{"compound": "C15 TiCo2", "space_group": "Fd-3m", "system": "neutral Ti vacancy, 24-atom cell, Co-rich", "method": "DFT-r2SCAN", "remark": "doubtful: it includes the strain energy of another functional's geometry", "defect formation energy [eV]": 2.4}
{"compound": "β-gallium oxide (1 0 0)", "space_group": "C2/m", "system": "thickness t = 17.9 Å", "method": "HSE06@PBE", "calculated VBM–CBM gap [eV]": 3.9, "experiment": "bulk Ga2O3 (β, C2/m): optical gap = 4.7 eV (single crystal, (100) face, UV transmission)"}
{"compound": "MgCd3O4", "space_group": "Amm2", "method": "revTPSS", "calculated widest band gap in the vicinity of the Fermi level [eV]": 0.322, "calculated energy separation between the highest filled and lowest empty states [eV]": 0.322}
{"compound": "rutile-type CaBr2", "space_group": "P42/mnm", "system": "(001) surface, 8.8 Å film", "method": "DFT-HSE06", "CBM depth below vacuum [eV]": 2.1}
{"compound": "Ca2N (dicalcium nitride)", "space_group": "R-3m", "method": "DFT-r2SCAN", "mean atomic volume [A^3/atom]": 24, "experiment": "volume = 24.02 Å³/atom (298 K, diffraction)"}
{"compound": "TlIn2P3 (11-20)", "space_group": "P3m1", "system": "thickness t = 4.2 Å", "method": "DFT-r2SCAN", "remark": "doubtful: it includes the strain energy of another functional's geometry", "E_surf [J/m^2]": 0.5}
{"compound": "SnGeSe2", "space_group": "P21/m", "method": "rVV10", "mean atomic volume [A^3/atom]": 27}
{"compound": "TiIrO4 (1 0 0)", "space_group": "Cmmm", "system": "thickness t = 9.6 Å", "method": "DFT-PBE", "density of states within about 0.2 eV of the Fermi energy [states/eV per atom]": 0.630}
{"compound": "NbWSSe3", "space_group": "Pmm2", "system": "Ta substituting for Nb (next to 4 S and 2 Se), 1 in 4", "method": "r2SCAN+rVV10", "remark": "doubtful: the cells may differ in a second way, such as a distortion that only some of them made, so their differences needn't come from the stated change", "density of states within about 0.4 eV of the Fermi energy [states/eV per atom]": 0.359}
{"compound": "LiBC5 (0 1 0)", "space_group": "Amm2", "system": "thickness t = 3.8 Å", "method": "DFT-PBE", "E_surf [J/m^2]": 3.5}
{"compound": "SnGe3Si2N8", "space_group": "R3m", "system": "neutral tin-on-silicon antisite (4-fold site), 28-atom simulation cell, with respect to the elemental phases", "method": "DFT (LDA)", "remark": "doubtful: it includes the strain energy of another functional's geometry", "defect formation energy [eV]": 2.0}
{"compound": "Na2Ag4S3", "space_group": "C2/m", "method": "PET-OMAD-S (machine-learned potential)", "K_0 [GPa]": 40}
{"compound": "Zr3CN (0001)", "space_group": "R-3", "system": "thickness t = 5.3 Å", "method": "DFT-PBEsol", "average nearest-neighbor distance ⟨d_NN⟩ [angstrom]": 2.116, "height difference between the highest and lowest nuclei in the film [angstrom]": 3.775, "shortest interatomic distance d_min [angstrom]": 2.084}
{"compound": "In3AlGaP3As2", "space_group": "Cm", "method": "DFT-PBEsol", "formation energy from the elements [eV/atom]": -0.3}
{"compound": "rock-salt lead selenide", "method": "optB88-vdW", "G_H [GPa]": 26.92, "polycrystalline Young's modulus (Hill) [GPa]": 67.42, "elastic constant C11 [GPa]": 112.3, "elastic constant C12 [GPa]": 11.82, "elastic constant C44 [GPa]": 17.26, "isotropic Poisson ratio (VRH)": 0.252, "experiment": "shear modulus = 25.3 GPa (300 K, ultrasonic pulse-echo), Young's modulus = 65.2 GPa (rock salt, ultrasonic sound velocity), C11 = 117.8 GPa (cubic, single crystal, 298 K), C12 = 19 GPa (cubic), C44 = 15.91 GPa (298 K), Poisson's ratio = 0.29 (300 K, ultrasonic pulse-echo)"}
{"compound": "Zr2NiZnAl2", "space_group": "C2/m", "method": "PET-OMat-S (machine-learned potential)", "formation energy from the elements [eV/atom]": -0.4}
{"compound": "Ge2Sb2Se2S3", "space_group": "Cm", "method": "DFT (LDA)", "mean atomic volume [A^3/atom]": 23}
{"compound": "rutile germanium dioxide (1 0 0)", "space_group": "P42/mnm", "system": "thickness t = 8.9 Å", "method": "SevenNet-0+D3(BJ) (machine-learned potential)", "E_surf [J/m^2]": 1.2}
{"compound": "Heusler FeCo2Ge", "space_group": "Fm-3m", "method": "DFT-PBE", "average v_F [10⁵ m/s]": 2.626, "largest local magnetic moment (spin contribution) [μB]": 2.860}
{"compound": "NaLiMgMn3O8", "space_group": "R3m", "method": "DFT-PBE", "calculated density [g/cm^3]": 3.829, "average nearest-neighbor distance ⟨d_NN⟩ [angstrom]": 1.937, "a-axis length [angstrom]": 5.848, "c [angstrom]": 15.24, "mean Li–neighbor distance (3 nearest neighbors) [angstrom]": 1.899, "mean Na–neighbor distance (3 nearest neighbors) [angstrom]": 2.121}
{"compound": "Ba3W2O9", "space_group": "R-3c", "system": "substitutional potassium impurity at the barium site, 1 out of 6", "method": "DFT (LDA)", "substitutional energy [eV]": 4.7}
{"compound": "Ni2TiSnO6", "space_group": "R3", "method": "DFT-PBEsol", "magnetization M [μ_B/atom]": 0.4}
{"compound": "akimotoite (magnesium metasilicate)", "space_group": "R-3", "system": "(11-20) facet, thickness t = 9.4 Å", "method": "PBE+D3", "remark": "doubtful: it includes the strain energy of another functional's geometry", "E_surf [J/m^2]": 1.8}
{"compound": "ferroelectric orthorhombic hafnium oxide (1 0 0)", "system": "thickness t = 7.9 Å", "method": "HSE06@PBE", "calculated VBM–CBM gap [eV]": 5.9, "experiment": "bulk HfO2 (monoclinic, P21/c): band gap = 5.8 eV"}
{"compound": "FeTeO4F", "space_group": "C2/c", "method": "SevenNet-0 (machine-learned potential)", "remark": "not the ground state", "K_0 [GPa]": 44}
{"compound": "hexagonal Gd2O3", "space_group": "P-3m1", "system": "(0001) surface, 17.3 Å film", "method": "DFT-PBEsol", "largest local magnetic moment (spin contribution) [μB]": 6.878}
{"compound": "MgIn2N2 (11-20)", "space_group": "R-3m", "system": "thickness t = 8.3 Å", "method": "DFT-PBE", "IP [eV]": 4.2}
{"compound": "MgGeTi2O6", "space_group": "R3", "method": "DFT-PBE", "remark": "doubtful: the cell and its end members may not have kept one structure", "enthalpy of mixing ΔH_mix from the R-3 end members MgTiO3 and GeTiO3 [meV atom⁻¹]": 81.14}
{"compound": "TaNiAl2", "space_group": "I-4m2", "system": "(100) surface, 7.6 Å film", "method": "DFT-PBE", "average nearest-neighbor distance ⟨d_NN⟩ [angstrom]": 2.534, "height difference between the highest and lowest nuclei in the film [angstrom]": 6.150, "shortest interatomic distance d_min [angstrom]": 2.437}
{"compound": "MgHfTa2O8", "space_group": "P2", "system": "neutral tantalum monovacancy (site 1 of 2), cell size N_atoms = 24", "method": "DFT-PBEsol", "total spin magnetic moment of the cell [μB]": 5, "largest local magnetic moment (spin contribution) [μB]": 0.902}
{"compound": "SiP2 (silicon diphosphide)", "space_group": "Pbam", "system": "neutral interstitial silicon, 48-atom supercell, P-rich conditions", "method": "PBE+D3(BJ)", "remark": "doubtful", "defect formation energy [eV]": 2.6}
{"compound": "Ge2Sb4Se3Te5", "space_group": "Cm", "system": "ultrathin sheet, 1-layer-thick film", "method": "rev-vdW-DF2", "remark": "doubtful", "IP [eV]": 5.6}